First-principles data

1. ScRuPtSn (space group No. 119), (100) surface plane, 10.7 Å thick layer: DFT-r2SCAN WF 4.0 eV
2. Co2Cu2Al (space group R-3m): HSEsol calculated energy gap 0.0 eV
3. spinel Sc2MgS4: DFT-PBEsol calculated energy gap 1.5 eV; vs measured: band gap = 3.0 eV (powder, 300 K, optical)
4. VSn2PtSe8 (space group No. 10), selenium-site chlorine (next to 1 Pt and 2 Sn), 1 in every 16 substituted: HSE06+D3(BJ) net spin magnetization integrated over the cell 3.254 Bohr magnetons, largest local spin magnetic moment μ_spin 1.913 Bohr magnetons
5. Y2ScN3 (space group Immm), Se substituting for N (site 2 of 2), 3.7% Se: OFR2 calculated largest energy gap near the Fermi level 0.292 eV, calculated ε(lowest unoccupied) − ε(highest occupied) 0.000 eV
6. Pb6Se3STe2 (space group C2): PET-OMAD-S (machine-learned potential) atomic volume 30 Å^3/atom
7. WSi2O6 (space group No. 15): DFT-r2SCAN formation energy from the elements -2.6 eV atom⁻¹
8. AuCoS2 (space group No. 13), neutral sulfur-on-gold antisite, 32-atom simulation cell, with respect to the elemental phases: SCAN+rVV10 (remark: doubtful: it includes the strain energy of another functional's geometry) formation enthalpy 0.8 eV